With DFT (PBEsol), we obtain for Ruddlesden–Popper KLaTiO4 (pressure: 5 GPa) (remark: without LO-TO splitting) a highest Γ-point phonon frequency of 885 cm^-1.

With DFT (PBEsol), we obtain for SnPbSi2Ge4 (I-4) ((001) biaxial strain, ε = +2%) a cell volume per atom of 26 Å³/atom.

With hybrid DFT (HSE06), we obtain for Pb2Ti4O9F2 (C2/m) a theoretical min. direct gap of 4.063 eV.

Calculations on cubic perovskite SrTiO3 (+2% strain applied along the [001] axis) with vdW-DF yield a theoretical min. direct gap of 2.161 eV. Experimentally, unstrained SrTiO3 (perovskite, Pm-3m) has a smallest direct gap of 3.75 eV (ellipsometry).

With SevenNet-l3i5 (machine-learned potential), we obtain for ReTe2 (P-3m1) (remark: doubtful: it includes the strain energy of another functional's geometry) an E − E_2H of -63.25 meV atom⁻¹.

Calculations on CrNbTe4 (P2/m) with DFT-LDA yield a theoretical VBM–CBM gap of 0.0 eV.

With GLLB-SC, we obtain for cubic perovskite CaSnO3 (Pm-3m) (remark: doubtful) a directional harmonic mean hole mass ⟨1/m_h*⟩⁻¹ of 1.343 mₑ.

With r2SCAN+rVV10, we obtain for D03 Fe3Al a theoretical VBM–CBM gap of 0.0 eV. In experiments on it, the band gap is 0 eV (metallic, no gap).

With PBEsol+D3(BJ), we obtain for ordered Sn0.5Ge0.25Si0.25O2 (Cmm2) a directional harmonic mean hole mass ⟨1/m_h*⟩⁻¹ of 1.486 mₑ.

Calculations on Cr3Se4 (C2/m) (on the lattice of Ni3Se4) with DFT (r2SCAN) yield an average DOS within approximately ±0.2 eV of the Fermi level of 0.312 states/eV per atom, a spin polarization around the Fermi energy of 76.64 % and a highest spin magnetic moment among all atomic sites of 2.957 Bohr magnetons.

With DFT (PBEsol), we obtain for GaAlNSb (P3m1) a cell volume per atom of 18 Å³/atom.

With SevenNet-l3i5 (machine-learned potential), we obtain for NaSr2TaS6 (Fm-3m) a cell volume per atom of 25 Å³/atom.

With PET-OMat-S (machine-learned potential), we obtain for ordered In0.5Ga1.5O3 (R3) ((0001) biaxial strain, ε = +2.4%) a strain energy of 14.22 meV atom⁻¹ and a direction-averaged in-plane stress σ_ip (positive for tension) of 8.480 GPa.

Calculations on PbMgFeH6 (F-43m) (pressure: 16 GPa) with HSEsol yield a theoretical VBM–CBM gap of 1.7 eV.

With PBE0+D3(BJ)-ATM, we obtain for Sr3Zr2TiO9 (Cmmm) (+0.75% [010]/[100] shear strain) (remark: doubtful: the cell may not be fully relaxed) a theoretical VBM–CBM gap of 4.9 eV.

Calculations on CdSnSi2O6 (C2/c) with DFT (r2SCAN) yield an enthalpy of formation of -2.3 eV/atom.